Simulation summary

PBEsol predicts that triclinic Mg<sub>3</sub>CdAsSe<sub>2</sub>I [P1] has a mean atomic volume of 28.9 Å³/atom.
r2SCAN gives tetragonal TaVCo [P4/nbm] a mean atomic volume of 13.9 Å³/atom.
MEAM (force field) predicts that rhombohedral Pt<sub>3</sub>Ni<sub>4</sub> [R-3m] has a mean atomic volume of 13.0 Å³/atom.
r2SCAN predicts that orthorhombic ordered W<sub>0.5</sub>Mo<sub>0.5</sub>C [Imm2] has a mean atomic volume of 10.4 Å³/atom.
In the lab, ScCl3 (R-3) shows a volume of 26.11 Å³/atom (293 K, diffraction). r2SCAN+D3(BJ) gives rhombohedral ScCl<sub>3</sub> [R-3] a mean atomic volume of 25.5 Å³/atom.
PBEsol gives rhombohedral AlP<sub>3</sub> [R-3m] a mean atomic volume of 16.5 Å³/atom.
PBEsol gives tetragonal Sc<sub>3</sub>AlGe<sub>2</sub>Se<sub>2</sub> [I4/mmm] a mean atomic volume of 19.8 Å³/atom.
HSE06 gives orthorhombic ordered Mg<sub>0.4</sub>Cd<sub>0.6</sub>Se<sub>0.2</sub>S<sub>0.2</sub>Te<sub>0.6</sub> [C222<sub>1</sub>] a mean atomic volume of 31.2 Å³/atom.
PET-OMat-S (machine-learned potential) gives alpha-CsReO4 [I41/amd] a mean atomic volume of 23.2 Å³/atom.
B1WC predicts that Be3ZnTeS3 [R3m] has a mean atomic volume of 17.2 Å³/atom.
rVV10 predicts that monoclinic TlHCl<sub>2</sub> [P2<sub>1</sub>/m] has a mean atomic volume of 25.3 Å³/atom.
PBEsol gives tetragonal Ta<sub>2</sub>MoMn [P4/mmm] a mean atomic volume of 15.2 Å³/atom.